Simulation summary

formula  space group  case  method  result  observed
Rb2Hg2SnI4  I4/mmm  -  DFT-HSE06  enthalpy of formation -0.94 eV per atom  -
GeI2  P63mc  sheet, 1 layer  MS0  calculated electronic band gap 2.42 eV  bulk GeI2 (P-3m1): band gap 2.59 eV (optical measurement)
CoCuSn2  P-6m2  -  PET-OMat-S (machine-learned potential)  shear modulus (VRH average) 32.26 GPa; Hill-averaged Young's modulus 86.43 GPa; elastic stiffness constant C11 115.2 GPa; elastic stiffness constant C12 75.42 GPa; elastic stiffness constant C13 72.44 GPa; elastic stiffness constant C33 138.8 GPa  -
VPt6Pd  P4/mmm  neutral platinum vacancy (Vac_Pt) (next to 8 Pt and 4 V), 32-atom cell  DFT-PBEsol  N(E) within ~0.4 eV of EF 1.029 states/eV per atom  -
MgCdHgS3  Cm  aluminum-for-mercury substitution (Al_Hg) (site 2 of 2), 1 in 4  DFT-HSE06  calculated widest DOS gap near the Fermi level EF 1.984 eV; calculated energy gap between occupied and unoccupied states 0.000 eV  -
Pd3Te2  Ibam  -  DFT-r2SCAN  N(E) within ~0.2 eV of EF 0.567 states/eV per atom  -
Ti3CAs  Cmcm  -  PET-MAD-S 1.6 (machine-learned potential)  V/N 13.7 A^3/atom  -
RhPt5  Cmmm  -  r²SCAN+SOC  enthalpy of formation -0.01 eV per atom  -